With r2SCAN, we obtain for LiPd (P-6m2) a phonon-induced electrical resistivity in the c direction at room temperature of 9.576 μΩ cm and a conduction-electron mean free path at room temperature of 40.98 nm.
With PET-MAD-S 1.6 (machine-learned potential), we obtain for MgBe2N2 (P-3m1) (uniaxial [0001] strain of -0.5%) a directionally averaged lattice thermal conductivity κL at room temperature of 38.77 W/mK, an in-plane (⊥ c) lattice thermal conductivity at room temperature of 43.90 W/mK, a phonon thermal conductivity along the c-axis at room temperature of 28.52 W/mK and a mean κ_lat of the monoisotopic crystal at room temperature of 40.75 W/mK.
With r2SCAN, we obtain for zinc-blende CuBr a V/N of 23 A^3/atom. Experimentally, CuBr (F-43m) has a volume of 23.03 Å³/atom (diffraction).
With PBE, we obtain for PdIn (Pm-3m) a DOS within ~0.2 eV of EF of 0.386 states/eV per atom, an avg. Fermi velocity vF of 9.242 10⁵ m/s, a shear modulus (VRH average) of 27.95 GPa, a modulus of elasticity (Hill average) of 77.46 GPa, an elastic stiffness coefficient c11 of 131.4 GPa and an elastic stiffness coefficient c12 of 104.1 GPa.
Calculations on hexagonal Na3Sb (P6_3/mmc) with GW (G0W0@PBE) (remark: doubtful: differences from other cells or methods may come from unequal k-meshes, smearings or other settings) yield a theoretical band gap of 1.0 eV. Experimentally, Na3Sb (P63/mmc) has a band gap of 1.1 eV (α).
With WC, we obtain for CdZnS2 (P-4m2) (on the lattice of CdZnSe2) a me* of 0.11 mₑ.
Calculations on Nb2CGa MAX phase (P63/mmc) with r2SCAN yield a DOS within ~0.2 eV of EF of 0.416 states/eV per atom.
Calculations on InGaAlP3 (Imm2) with PBEsol yield a heat of formation of -0.4 eV atom⁻¹.